Computed values

| Crystal | Space group | System | expt. | Functional | Remark | Calculated band gap [eV] |
|---|---|---|---|---|---|---|
| InMnBr3 | R3m, rhombohedral | - | - | PBE | not the ground state | 0.9 |
| GeSi5C6 | P3m1, trigonal | ε_[11-20] = -3%, uniaxial | - | HSE06@PBE | - | 2.2 |
| HfWMo2N4 | P3m1, trigonal | at p = 5 GPa | - | PBEsol | - | 0.0 |
| ordered SrI0.25Br1.75 | Cm, monoclinic | lattice parameters set to Ca4IBr7 values | - | PBE0 | - | 6.0 |
| BaSrZr2O6 | Cmcm | - | - | HSE06@PBE | - | 5.3 |
| Mg3CdTe4 | P-43m | - | Mg3CdTe4 (alloy, F-43m): band gap = 2.8 eV (film) | LDA | - | 1.9 |
| W2Mo2S5Se3 | P3m1, trigonal | (0001) biaxial strain, ε = +2.4% | - | rVV10 | - | 0.0 |
| Ti4ZnSnN2 | P-6m2, hexagonal | - | - | LDA | - | 0.0 |
| CdZnSe2 | R3m | - | CdZnSe2 (alloy, F-43m): band gap = 2.1 eV (experimental value quoted from Adachi's 2009 compilation) | PBE0@PBE | - | 2.3 |
| AlBNP | P-6m2, hexagonal | lattice parameters set to AlBNAs values | - | LDA | doubtful: the gap is so narrow that the bands may be crossed or inverted | 0.1 |
| H4SnN2F2 | C2/m, monoclinic | - | - | HSE06@PBE | - | 4.6 |
| CoNi3Si4 | R3, rhombohedral | (0001) biaxial strain, ε = -2% | - | LDA | - | 0.0 |